First-principles data

Al$_2$NiCo (Fm$\bar{3}$m)
functional: GAM
elastic constant C44: 146.4 GPa
largest spin moment on one atom: 0.736 μB
Poisson's ratio (Hill average): 0.234
longitudinal speed of sound in a polycrystal: 6.843 km/s
transverse speed of sound in a polycrystal: 4.032 km/s
elastic Debye temperature: 583.0 K

Na2TaBr6 (Fm-3m)
functional: r2SCAN
density: 4.263 g/cm³
mean distance to the nearest neighbour: 2.796 Å
lattice constant a: 10.32 Å
mean distance from the Na site to its 12 nearest neighbours: 3.651 Å

MoTi (Fd$\bar{3}$m)
functional: r2SCAN
bulk modulus: 185 GPa

SrZrSe3 (Pnma), -0.5% uniaxial strain along [001]
functional: HSE06
theoretical band gap: 0.91 eV

Sn$_3$Ge$_5$Se$_8$ (P1)
functional: rev-vdW-DF2
hole mass (harmonic mean over directions): 0.398 m_e
energy relative to the Cm order with 75% unlike pairs: -0.214 meV/atom

Bi$_3$Sr$_7$O$_2$ (I4/mmm)
functional: MACE-MPA-0 (machine-learned potential)
remark: without LO-TO splitting
highest zone-center phonon frequency: 215 cm⁻¹

Bi$_2$Si$_3$O$_9$ (P6$_3$/m)
functional: PBEsol
volume: 13.7 Å³ per atom

C12H4I4O2S4 (P-1), at 2 GPa
functional: optB86b-vdW
theoretical band gap: 0.00 eV

CsCl-type PuSe
functional: HSE06
volume: 23.6 Å³ per atom
observed: PuSe (Fm-3m): volume 24.05 Å³/atom (diffraction)

ULi$_2$O$_4$ (I4/mmm)
functional: DD-RSH-CAM
theoretical smallest direct gap: 6.523 eV

Al$_2$Ni$_2$PdCu (Amm2)
functional: r2SCAN
density: 7.633 g/cm³
mean distance to the nearest neighbour: 2.518 Å
lattice constant a: 3.570 Å
lattice constant b: 3.763 Å
lattice constant c: 11.05 Å
mean distance from the Pd site to its 12 nearest neighbours: 2.590 Å

Ca2MgRhO6 (R-3), -1.2% biaxial strain in the (0001) plane
functional: OFR2
remark: not the ground state
net magnetic moment: 0.27 μB per atom